## Eu2ZnH6 (No. 164)
DFT-HSE06 results
magnetic moment per atom: 1.56 μB/atom

## Cs2CdPbO4 (No. 1)
PBEsol+D3(BJ) results
remark: doubtful: it includes the strain energy of another functional's geometry
formation energy per atom: -1.32 eV atom⁻¹

## Ni3Ga (No. 139), -0.75% uniaxial strain along [110]
HISS results
calculated electronic band gap: 0.00 eV
measured: unstrained Ni3Ga (Cu3Au type, Pm-3m): band gap 0 eV (a metal, no gap)

## orthorhombic KCNS, +2% uniaxial strain along [100]
DFT (LDA) results
electron effective mass m*: 0.80 m₀

## VPtAl (P63/mmc), on the lattice of MnPtAl
PBEsol+DMFT results
highest long-lived on-site d-electron moment in the paramagnetic (PM) phase: 1.804 μ_B
largest instantaneous d-shell magnetic moment: 2.504 μ_B

## MgMnRh2 (No. 166)
MS-B86bl results
electronic DOS in a window of about ±0.4 eV centered on the Fermi energy: 0.574 states/eV per atom
max. atomic spin moment ms: 3.676 μ_B

## Na3PS4 (No. 31), on the lattice of Na3PSe4
r²SCAN+D3(BJ) results
calculated smallest direct gap: 2.965 eV
measured: unstrained Na3PS4 (P-421c): band gap 4.05 eV (powder, UV-vis diffuse reflectance)

## Sn3Ge6Si5 (R3m)
revTPSS results
remark: doubtful: it includes the strain energy of another functional's geometry
formation energy per atom: 0.10 eV atom⁻¹

## Mg2GdLi (No. 139)
HSEsol results
incompressibility: 32 GPa

## Li4CdN2 (No. 12), -2.4% biaxial strain in the (0001) plane
HSE06+BSE results
median photon energy hν for optical transitions: 4.107 eV

## RbLiIrCl6 (P-31m)
DFT-PBEsol results
calculated electronic band gap: 0.00 eV

## Pd9AuSn2 (No. 164), on the lattice of Ni9AuSn2
HSE12s results
electronic DOS in a window of about ±0.4 eV centered on the Fermi energy: 0.257 states/eV per atom

## BaSr3SeTe3 (No. 38), +2% biaxial strain in the (010) plane
DFT (LDA) results
mh* (harmonic average over directions): 0.376 m₀

## CsK4LiBi2 (P3m1)
optPBE-vdW results
remark: doubtful: it includes the strain energy of another functional's geometry
formation energy per atom: -0.39 eV atom⁻¹

## Al2Se3S2 (No. 8)
DFT (LDA) results
mh* (harmonic average over directions): 2.229 m₀

## LaCuO3 (No. 167), -0.5% biaxial strain in the (0001) plane
DFT-HSE06 results
calculated electronic band gap: 0.00 eV

## MgHgZnTe3 (No. 44)
MACE-MPA-0+D3(BJ) (machine-learned potential) results
average volume per atom: 32.4 Å³ per atom

## VSn3Se8 (No. 10)
DFT-HSE06 results
magnetic moment per atom: 0.10 μB/atom

## MnZn12 (No. 204), on the lattice of MnAl12
DFT-PBEsol results
magnetic moment per atom: 0.22 μB/atom

## Ru4SiGe (No. 31)
SevenNet-0 (machine-learned potential) results
formation energy per atom: -0.28 eV atom⁻¹

## MgCd2Hg2Se5 (No. 12)
PET-OMAD-S (machine-learned potential) results
formation energy per atom: -0.46 eV atom⁻¹

## Ca8Bi3PO2 (No. 38)
DFT-HSE06 results
average volume per atom: 25.6 Å³ per atom

## Bi3S4 (R-3m), +1.6% biaxial strain in the (0001) plane, other dimensions held
HISS results
electronic DOS in a window of about ±0.2 eV centered on the Fermi energy: 0.290 states/eV per atom

## RuCo4Ni (P3m1)
MACE-MPA-0 (machine-learned potential) results
C44: 82.69 GPa
Poisson's ratio (Voigt–Reuss–Hill average): 0.288
longitudinal sound speed in the polycrystalline material: 5.981 km/s
shear sound speed (polycrystalline): 3.264 km/s
θD^el: 480.1 K